We ran LDA on trigonal SnHg₂Se₂Te (space group #156) and found that its density of states N(E) averaged over approximately EF ± 0.2 eV is 0.242 states/eV per atom.
When hexagonal SiO₂ (space group #180) is calculated with LDA, the volume per atom is 13.7 Å³/atom. When it is measured, the volume is 13.23 Å³/atom (diffraction).